HSE06 predicts that orthorhombic Cd₃SSe₂ (001) in Immm (17.7 Å thick film) has a calculated smallest direct gap of 0.244 eV.
PBEsol predicts that B1 strontium telluride has an atomic volume of 36.1 Å³ per atom.
PBE gives GaAlN2 in R-3m a calculated smallest direct gap of 2.613 eV.
r2SCAN gives cubic Ga₂LiRu (110) in Fm3̄m (10.7 Å thick film) a work function Φ of 4.27 eV.
PBEsol predicts that Cl substituting for O (site 1 of 2) in BaZrO3 in I4/mcm (1 in 18) has an a-axis lattice constant of 5.927 angstrom, a c lattice constant of 8.652 angstrom, a ⟨d_NN⟩ (dopant site, 2-fold coordination) of 2.497 angstrom and a per-atom volume change ΔV/V_0 of 3.336 %.
PBEsol predicts that rock-salt hafnium nitride has a near-Fermi-level density of states (DOS, window half-width ≈ 0.2 eV) of 0.304 states/eV per atom and a ⟨v_F⟩ of 11.02 10⁵ m/s.
SevenNet-l3i5 (machine-learned potential) predicts that α-molybdenum disilicide (001) in I4/mmm (11.7 Å thick film) has a γ_surf of 1.68 J/m2.
EAM (force field) gives hexagonal AgCo₄Cu₃ in P6̄m2 a G_VRH of 43.21 GPa, a VRH Young's modulus of 117.2 GPa, a c11 of 194.3 GPa, a c12 of 119.7 GPa, a c13 of 86.01 GPa and a c33 of 249.8 GPa.
PBEsol gives cobalt incorporated on the copper sublattice (Co_Cu) in tetragonal AlCu in P4/mmm (+1.5% biaxial strain in the (001) plane, 1/16 doping) a near-Fermi-level density of states (DOS, window half-width ≈ 0.4 eV) of 0.261 states/eV per atom.
WC predicts that trigonal Al₂Ru₃Ti in P3̄m1 has a calculated E_gap of 0.00 eV.
RPBE predicts that tetragonal AlCoGaRu (110) in P4mm (8.4 Å thick film) has a calculated E_gap of 0.00 eV.
PW91 predicts that the (010) surface of monoclinic Cu2GeS3 in Cc (16.7 Å film) (remark: doubtful: it includes the strain energy of another functional's geometry) has a γ_surf of 0.37 J/m2.
PET-OMAD-S+D3(BJ) (machine-learned potential) predicts that tetragonal AgFSeSr (100) in P4/nmm (4.2 Å thick film) has a γ_surf of 0.94 J/m2.
HSE06@PBE predicts that Br substituting for S (site 2 of 3) in a sheet of W2MoS3Se3 (1 in 9) has a calculated maximum gap around the Fermi energy of 1.260 eV, a calculated energy of the lowest unoccupied state relative to the highest occupied state of 0.627 eV, a cell spin magnetic moment of 1 μB and a maximum spin magnetic moment on a single atom of 0.329 μB.
LDA predicts that Cl substituting for N (site 2 of 2) in Ti4CN3 in Pmmm (8.33% Cl) has a near-Fermi-level density of states (DOS, window half-width ≈ 0.4 eV) of 0.391 states/eV per atom.
PBE predicts that the (11-20) surface of Sn4C3Ge in R3m (7.5 Å film) has an ionisation energy of 4.52 eV.
HSE06 predicts that molybdenum incorporated on the tantalum sublattice (Mo_Ta) (site 1 of 2) in monoclinic O₈ScTa₂Y in P2 (1-in-4 replacement) has a calculated maximum gap around the Fermi energy of 2.159 eV, a calculated energy of the lowest unoccupied state relative to the highest occupied state of 1.998 eV, a cell spin magnetic moment of 1 μB and a maximum spin magnetic moment on a single atom of 0.843 μB.
BLYP predicts that the (110) surface of CoCu3 in Pmmm (8.1 Å film) (remark: doubtful: it includes the strain energy of another functional's geometry) has a γ_surf of 1.21 J/m2.
r2SCAN+D3(BJ) predicts that a 2D slab of rhombohedral bismuth telluride (2 layers thick) has an average electron effective mass of 0.10 m₀.
PBEsol gives monoclinic Pb₇S₂Te₅ in C2/m an a-axis lattice constant of 7.699 angstrom, a length of lattice vector b of 4.445 angstrom and a c lattice constant of 25.50 angstrom.
PBEsol gives a neutral zinc vacancy defect (Vac_Zn) (site 2 of 2) in trigonal ordered Cd₀.₅Zn₀.₅S in P3m1 (32 atoms per supercell) (remark: doubtful: the moment doesn't fit the electron count, so bands are partly filled on this k-mesh) a cell spin magnetic moment of 1.377 μB and a maximum spin magnetic moment on a single atom of 0.149 μB.
HSE06@PBE gives a sheet of Ge2SSe in Pmc21 (2 layers) (remark: doubtful) an ionisation energy of 4.87 eV. When Ge2SSe (alloy, Pnma) is measured, the ionisation energy is 5.6 eV (XPS).
PBE predicts that rhombohedral CGePb₂ (112̄0) in R3m (8.2 Å thick film) has a work function Φ of 3.80 eV.
HSE06@PBE predicts that the (100) surface of In2GaP3 in Imm2 (4.0 Å film) has an E_vac − E_CBM of 3.40 eV.
PBE predicts that a neutral As-on-Ga antisite (next to 2 As and 2 P) in In2Ga3P2As3 in Cm (30-atom cell, from the pure elements) (remark: doubtful: it includes the strain energy of another functional's geometry) has a defect formation energy of 2.05 eV.
r2SCAN+rVV10 predicts that the (001) surface plane of cubic CuS₂ (copper disulfide) in Pa3̄ (8.6 Å thick film) (remark: doubtful: it includes the strain energy of another functional's geometry) has a γ_surf of 0.46 J/m2.
PBEsol predicts that arsenic incorporated on the germanium sublattice (As_Ge) in rhombohedral ordered Ge₀.₁₂₅Si₀.₈₇₅ in R3 (1-in-4 replacement) has a substitutional energy of 0.11 eV.
HSE06 gives rhombohedral Al₂NP (112̄0) in R3m (10.3 Å thick film) an ionisation energy of 5.33 eV.
PET-OMat-S (machine-learned potential) predicts that monoclinic CoRuSi₂ in P2₁ has an enthalpy of formation of -0.59 eV/atom.
PBE predicts that Co2NiRuSi8 in Pmm2 has an atomic volume of 13.5 Å³ per atom.
LDA predicts that a neutral Mn vacancy in β-MnO2 in P42/mnm (24-atom cell, Mn-rich) (remark: doubtful: it includes the strain energy of another functional's geometry) has a defect formation energy of 7.21 eV.
rev-vdW-DF2 predicts that a neutral Te interstitial in Mo2SeTe3 in P3m1 (24-atom cell) (remark: doubtful: the cells may differ in a second way, such as a distortion that only some of them made, so their differences needn't come from the stated change) has a maximum host-atom displacement Δr_max of 2.947 angstrom.